Bi3O2Cl5 [P-1]; HSE06+D3; calculated band gap: 3.82 eV
rhombohedral CaCN2 [R-3m, #166]; an estimate of Eu²⁺'s light (r2SCAN+U ΔSCF and a learned potential's force constants); estimated Stokes shift of Eu²⁺: 0.27 eV; estimated width of Eu²⁺'s emission band at 300 K: 229 meV
matlockite-type BaIF; r2SCAN+rVV10; volume: 28.5 Å³ per atom; vs measured: volume 28.74 Å³/atom (diffraction)
rhombohedral TlGaO2 [R32, #155]; r2SCAN+rVV10; density: 8.29 g/cm³; energy above competing phases: -10 meV/atom; cohesive energy: 4.38 eV/atom
tetragonal V3Zn2Ga7 [P4/mmm, #123]; r2SCAN meta-GGA; calculated band gap: 0.00 eV
cubic RhIrP [F-43m, #216], (1 1 1) slab; RPBE; barrier to splitting gaseous H2 in RPBE: 0.11 eV; transition-state energy for splitting H2 in RPBE: 0.11 eV; energy of H2's fragments side by side in RPBE: -0.20 eV
rhombohedral CaMgO2 [R-3m, #166]; HSE06 hybrid DFT; calculated least direct gap: 6.05 eV
rock salt BaSe [Fm-3m, #225]; r2SCAN meta-GGA; electronic permittivity by r2SCAN: 4.75; vs measured: electronic permittivity 4.97 (rock-salt)
ScCu2PbP2 [P-3m1]; r2SCAN meta-GGA; magnetic moment: 0.00 μB per atom
cubic PaIn3 [Pm-3m, #221]; r2SCAN+rVV10; volume: 24.6 Å³ per atom
GaP region 0.7 µm thick with a doping level of 1 × 10¹⁵ cm⁻³; DFT (PBEsol); energy above the binaries: 0.0 meV per atom
wurtzite BeTe [P63mc]; HSE06 hybrid DFT; calculated band gap: 2.92 eV; vs measured: BeTe (F-43m): band gap 2.8 eV (indirect)